First-principles data

Task: estimate the r2SCAN+rVV10 result for VW (Pm$\bar{3}$m).
Answer: volume per atom 14 Å^3/atom

Q: What does TM give for NbTa$_{2}$AsSb$_{2}$ (Amm2)?
A: The volume per atom is 19 Å^3/atom.

Task: estimate the r2SCAN result for Al$_{3}$P$_{2}$As (P3m1).
Answer: volume per atom 21 Å^3/atom

Task: estimate the MACE-MPA-0 (machine-learned potential) result for B2Se3 (Cmc21).
Answer: volume per atom 18 Å^3/atom

Task: estimate the r2SCAN result for Mg2ZnO3 (Immm).
Answer: volume per atom 9 Å^3/atom

Q: What does PBEsol give for ordered Ge$_{0.5}$Sn$_{0.5}$Se (P4/mmm)?
A: The volume per atom is 24 Å^3/atom.

Task: estimate the r2SCAN+rVV10 result for FePTe (P2$_{1}$/c).
Answer: volume per atom 16 Å^3/atom

Q: What does LDA give for Sr$_{3}$AsBi (Pmmn)?
A: The volume per atom is 34 Å^3/atom.

Q: What does PBEsol give for RuW$_{5}$N$_{6}$ (P$\bar{6}$m2)?
A: The volume per atom is 10 Å^3/atom.

Q: What does r2SCAN give for ordered Al$_{0.75}$In$_{0.25}$P$_{0.5}$Sb$_{0.5}$ (Cm)?
A: The volume per atom is 26 Å^3/atom.

Task: estimate the PET-OMat-S (machine-learned potential) result for In$_{3}$Sc$_{2}$LaTe$_{6}$ (Cm).
Answer: volume per atom 34 Å^3/atom

Q: What does r2SCAN+D3(BJ)-ATM give for GaAgSe$_{2}$O$_{8}$ (C2/m) (biaxial ε$_{∥}$ = -3%, (001) plane)?
A: The volume per atom is 13 Å^3/atom.

Q: What does r2SCAN+SOC give for Cu$_{2}$Ti (Cmcm)?
A: The volume per atom is 13 Å^3/atom.

Q: What does HSE06 give for AgTi (Pmma)?
A: The volume per atom is 17 Å^3/atom.
When AgTi (P4/mmm) is measured, the volume is 17.17 Å³/atom (diffraction).

Q: What does LDA give for Sn$_{2}$Al$_{3}$RhZr$_{3}$ (P$\bar{6}$2m)?
A: The volume per atom is 19 Å^3/atom.

Task: estimate the rev-vdW-DF2 result for WHfSSe$_{3}$ (P3m1).
Answer: volume per atom 22 Å^3/atom